First-principles data

## AgCuB2Se4 (I-4)
r2SCAN meta-GGA results
total magnetic moment per atom: 0.00 μ_B/atom

## C5H8N2Cl2 (Cmcm)
r²SCAN+D4 results
formation energy from the elements: -0.17 eV/atom

## orthorhombic Sc3Mn2Si3 (Cmcm, #63)
r2SCAN meta-GGA results
largest local moment: 3.13 μ_B
magnetization: 0.00 T
spin polarization ratio at the Fermi energy (absolute value): 0.0 %
lowest energy among non-FM spin configurations, referenced to FM: -59 meV per magnetic atom

## monoclinic Ga2S3 (Cc)
r²SCAN+D4 results
atomic volume: 21.5 Å³/atom
experimental value: volume = 21.34 Å³/atom (294 K, diffraction)

## MnV2O7 (P63/m)
r²SCAN+U results
total magnetic moment per atom: 0.00 μ_B/atom

## trigonal Hf3MoRe5 (P-3m1, #164)
r2SCAN meta-GGA results
modulus of rigidity (G): 56 GPa
tensile modulus: 156 GPa

## monoclinic ScOs2O6 (P21/c, #14)
r2SCAN meta-GGA results
total magnetic moment per atom: 0.00 μ_B/atom

## tetragonal Li2PdI4 (I4/m, #87)
HSE06 hybrid DFT results
calculated smallest direct band-gap energy Eg,dir: 2.38 eV

## tetragonal Ca3Cr2O4Br2 (I4/mmm, #139)
r²SCAN+rVV10 results
formation energy from the elements: -2.58 eV/atom

## chalcopyrite zinc tin antimonide
r²SCAN+rVV10 results
total magnetic moment per atom: 0.00 μ_B/atom

## tetragonal LuAgAs2 (P4/nmm, #129)
r2SCAN meta-GGA results
formation energy from the elements: -0.76 eV/atom

## TiMnSi (P-62m), no spin
r2SCAN meta-GGA results
formation energy from the elements: -0.60 eV/atom

## orthorhombic Rb5Ag2F8 (Immm, #71)
DFT (PBE) results
crystallographic density Dx: 3.82 g/cc
energy above the convex hull of competing phases: 54 meV per atom
atomization energy per atom: 3.33 eV/atom

## monoclinic CsRbCuP (P21/m, #11)
r2SCAN meta-GGA results
total magnetic moment per atom: 0.00 μ_B/atom

## NiAs-type PtSb
r2SCAN meta-GGA results
crystallographic density Dx: 12.59 g/cc
energy above the convex hull of competing phases: 7 meV per atom
atomization energy per atom: 4.54 eV/atom
electronic density of states at the Fermi level N(EF): 0.45 per eV per atom

## tetragonal vanadyl molybdate (VMoO5) (P4/n, #85)
r²SCAN+U results
crystallographic density Dx: 4.10 g/cc
energy above the convex hull of competing phases: 35 meV per atom

## hexagonal CsHfTe3 (P63/mmc, #194)
r2SCAN meta-GGA results
crystallographic density Dx: 6.08 g/cc
atomization energy per atom: 3.78 eV/atom
electronic density of states at the Fermi level N(EF): 0.884 per eV per atom

## orthorhombic Rb2HfO3 (Cmcm, #63)
r2SCAN meta-GGA results
atomic volume: 19.3 Å³/atom

## orthorhombic AlSbSe2S (Pnma, #62)
r²SCAN+rVV10 results
atomic volume: 23.2 Å³/atom

## Cs2CdPdF6 (Fm-3m)
r2SCAN meta-GGA results
formation energy from the elements: -2.42 eV/atom

## orthorhombic erbium cobaltate (ErCoO3) (Pnma, #62)
r2SCAN meta-GGA results
formation energy from the elements: -2.67 eV/atom

## tetragonal Rb2PdBr5 (P4/mmm, #123)
HSEsol results
calculated band-gap energy: 1.04 eV

## tetragonal Li5Lu5Mg2O12 (I-4m2, #119)
r²SCANh results
formation energy from the elements: -3.13 eV/atom

## orthorhombic Cs2CrO3 (Cmcm, #63), double counting: following, kelvin: 600
PBEsol+DMFT at 600 K results
share of the density of states projected onto magnetic ions at the poorer edge of that gap: 67 %

## tetragonal bismuth oxyselenide (Bi2O2Se) (I4/mmm, #139)
HSE06 hybrid DFT results
calculated band-gap energy: 1.14 eV

## trigonal In3SeBr7 (P3m1, #156)
r²SCAN+rVV10 results
formation energy from the elements: -0.95 eV/atom

## CsRb2TaTe5 (P21)
r²SCAN+rVV10 results
crystallographic density Dx: 5.54 g/cc
energy above the convex hull of competing phases: 28 meV per atom
atomization energy per atom: 3.45 eV/atom
electronic density of states at the Fermi level N(EF): 0.37 per eV per atom

## orthorhombic GdPd2Au2 (Cmmm, #65)
r2SCAN meta-GGA results
formation energy from the elements: -0.66 eV/atom

## tetragonal LiMnP (P4/nmm, #129)
r2SCAN meta-GGA results
atomic volume: 15.8 Å³/atom

## PtTh2F2 (P-3m1)
r²SCAN+rVV10 results
atomic volume: 20.8 Å³/atom

## orthorhombic Fe3Co3AsP2 (Imm2, #44)
r2SCAN meta-GGA results
atomic volume: 13.0 Å³/atom

## γ-ZrNiH3
r2SCAN meta-GGA results
crystallographic density Dx: 6.45 g/cc
energy above the convex hull of competing phases: -104 meV per atom
atomization energy per atom: 3.95 eV/atom
electronic density of states at the Fermi level N(EF): 0.25 per eV per atom